Simulation summary

| crystal | space group | system | theory | remark | result | lab value |
|---|---|---|---|---|---|---|
| NiCu | No. 221 | - | PBE | - | magnetic moment 0.05 μB/atom | - |
| InGaO2 | R3m | - | PBE+D3(BJ) | - | V/N 15.2 Å³/atom | - |
| Cs<sub>2</sub>Bi<sub>2</sub>Ni<sub>2</sub>O<sub>7</sub> | No. 164 | - | r²SCAN | - | largest atomic spin magnetic moment 1.850 Bohr magnetons | - |
| MgSiTa2O8 | P2 | - | MACE-MPA-0 (machine-learned potential) | without LO-TO splitting | highest phonon wavenumber at q = 0 (without LO–TO splitting) 841 cm⁻¹ | - |
| Al<sub>2</sub>ZrO<sub>5</sub> | No. 63 | +1% biaxial strain in the (001) plane | HSE03 | - | computed direct gap E<sub>g</sub>,dir 6.329 eV | - |
| AgTaO3 | Pm-3m | +1.5% biaxial strain in the (001) plane | LDA | doubtful | harmonic mean of the directional hole effective masses 1.570 m_e | - |
| platinum dibismuthide (PtBi<sub>2</sub>) | No. 164 | - | r²SCAN | - | V/N 27.7 Å³/atom | PtBi2 (Pa-3): volume = 25.09 Å³/atom (diffraction) |
| HfWO<sub>5</sub> | No. 25 | - | PBEsol | - | computed bandgap energy 0.20 eV | - |
| InCu<sub>7</sub>O<sub>4</sub> | No. 12 | +2.25% biaxial strain in the (001) plane | PBE | - | strain energy per atom 1.317 meV per atom; half-trace of the in-plane stress tensor (compression negative) 0.805 GPa | - |
| NaCl-type barium sulfide | - | at 1 GPa | LDA | - | V/N 30.4 Å³/atom | BaS (Fm-3m) at ambient pressure: volume = 32.58 Å³/atom (diffraction) |
| Hf<sub>2</sub>NbVSi<sub>4</sub> | No. 47 | - | PET-OMAD-S (machine-learned potential) | - | lowest ω<sub>opt</sub>(Γ) (< 0 if imaginary) -105.8 cm⁻¹ | - |
| MgZn<sub>4</sub>O<sub>5</sub> | No. 156 | +0.5% biaxial strain in the (0001) plane | PBEsol | - | a-axis lattice constant 3.264 Å; lattice parameter c 25.81 Å; D<sub>calc</sub> 5.100 g/cm^3; mean NN distance 1.976 Å; d<sub>min</sub>(Mg–first shell) 1.965 Å; d<sub>max</sub> from Mg to its first coordination shell 1.986 Å | - |
| fcc iron | - | - | PBEsol | not the ground state; doubtful | V/N 9.9 Å³/atom | volume = 11.89 Å³/atom (diffraction) |
| Mg<sub>5</sub>Zn<sub>3</sub>O<sub>8</sub> | No. 160 | -2.25% biaxial strain in the (0001) plane, other dimensions held | PBEsol | - | strain energy per atom 13.05 meV per atom; half-trace of the in-plane stress tensor (compression negative) -10.28 GPa | - |
| Ir<sub>2</sub>Pt<sub>2</sub>AlAs | No. 99 | - | LAK | - | heat of formation -0.31 eV/atom | - |
| Au2WS4 | C2/m | - | rev-vdW-DF2 | - | heat of formation -0.17 eV/atom | - |
| octalithium plumbate (Li<sub>8</sub>PbO<sub>6</sub>) | No. 148 | - | PBEsol | without LO-TO splitting | highest phonon wavenumber at q = 0 (without LO–TO splitting) 610 cm⁻¹ | - |
| ZnPbO<sub>2</sub> | No. 99 | +2% uniaxial strain along [100], other dimensions held | rev-vdW-DF2 | - | mean NN distance 2.129 Å; d<sub>min</sub>(O–first shell) 2.034 Å; d<sub>max</sub> from O to its first coordination shell 2.065 Å | - |
| TlSe-type InGaSe2 | I4/mcm | -1.5% biaxial strain in the (110) plane | r²SCAN | - | strain energy per atom 2.763 meV per atom; half-trace of the in-plane stress tensor (compression negative) -1.073 GPa | - |
| Li<sub>2</sub>GaAlO<sub>4</sub> | No. 12 | +3% biaxial strain in the (001) plane | PBE | - | a-axis lattice constant 10.08 Å; lattice parameter b 2.966 Å; lattice parameter c 4.949 Å; D<sub>calc</sub> 4.008 g/cm^3; mean NN distance 1.977 Å; d<sub>min</sub>(O–first shell) 1.919 Å | - |
| In3GaAl2N6 | Cm | - | PBEsol | - | electron effective mass m* 0.13 m_e | - |
| PtZn | No. 123 | on the lattice of NiZn | PBE | - | Debye temperature from elastic wave velocities 396.7 K | - |
| Ni<sub>3</sub>Fe | No. 139 | - | SevenNet-l3i5 (machine-learned potential) | - | V/N 11.0 Å³/atom | Ni3Fe (Pm-3m): volume = 11.14 Å³/atom (diffraction) |
| Y<sub>2</sub>S<sub>2</sub>Se | No. 164 | - | PBE+D3(BJ) | - | V/N 32.1 Å³/atom | - |
| trigonal ReTi3S5Se3 | P3m1, no. 156 | cell parameters taken from Mo3ReS5Se3 | HSE06 | - | computed bandgap energy 0.00 eV | - |
| CSi4 | R3m | - | PBEsol | - | D<sub>calc</sub> 2.631 g/cm^3; mean NN distance 2.081 Å; a-axis lattice constant 3.482 Å; lattice parameter c 44.83 Å; mean C-site bond distance (CN = 4) 2.038 Å | - |
| Sn<sub>3</sub>C<sub>2</sub>Ge | No. 156 | at 12 GPa | LDA | - | computed bandgap energy 0.00 eV | - |
| Na2IrO3 | C2/m | +2.4% uniaxial strain along [010], other dimensions held | PBEsol | - | magnetic moment 0.16 μB/atom | - |
| Ni | Fm-3m | - | PBE | - | V/N 10.9 Å³/atom | volume = 10.94 Å³/atom (diffraction) |
| BST50 (BaSrTi<sub>2</sub>O<sub>6</sub>) | No. 123 | - | r²SCAN | - | V/N 12.4 Å³/atom | - |
| HfSn<sub>3</sub>O<sub>8</sub> | No. 21 | - | r2SCAN+D3(BJ)-ATM | doubtful | harmonic mean of the directional hole effective masses 2.665 m_e | - |
| In<sub>2</sub>SeS | No. 31 | at 6 GPa | PBE | - | a-axis lattice constant 4.001 Å; lattice parameter b 4.116 Å; lattice parameter c 10.95 Å; D<sub>calc</sub> 6.276 g/cm^3; mean NN distance 2.575 Å; d<sub>min</sub>(S–first shell) 2.525 Å | - |